Computed values

Ba3Gd2O7 (I4/mmm) by r²SCAN (remark: the magnetic order is undecided) → net magnetization 1.00 μB/atom
BiSbTe2S (R3m) by BSE on r2SCAN → linear dichroism at the S 1s absorption edge 0.11 Mb, E_CBM − E_peak for the first S K-edge XANES peak (BSE) -1.8 eV
RhZn6 (C2/c) by r2SCAN, for the best-conducting or the mean polarisation (remark: above a zero of ε1 at 2.02 eV that is too damped to count) → lowest plasmon energy for the most conductive or the average polarisation 14.50 eV
Y2FeGaO6 (P21/c) by r2SCAN+U → density ρ 5.94 g cm⁻³, decomposition energy (negative if stable) 25 meV/atom
Ag4SbSe5 (I4/m) by r²SCAN → density ρ 7.24 g cm⁻³, decomposition energy (negative if stable) 27 meV/atom, cohesive energy (E_coh) 2.80 eV/atom, density of states at the Fermi level 0.49 per eV per atom
full-Heusler Fe2TiSi by r²SCAN → V/N 11.2 Å³/atom
MgAl2O4 (R3m) by r²SCAN → compression modulus 201 GPa; vs expt.: MgAl2O4 (spinel, Fd-3m): bulk modulus 195 GPa (isothermal)
Ruddlesden-Popper Sr3Fe2O7 by r²SCAN (remark: the magnetic order is undecided) → site magnetic moment (max.) 3.18 μB, μ_0M_s 0.62 T, modulus of the electron spin polarization P(EF) 55 %, energetic preference for ferromagnetism over the lowest-lying alternative ordering 0.0 meV per magnetic atom; vs expt.: ordered moment 3.58 μB (for Fe, give or take 0.11, the in-plane moment of an elliptical helix, smaller along c, at 10 K, by neutron diffraction, on a single crystal)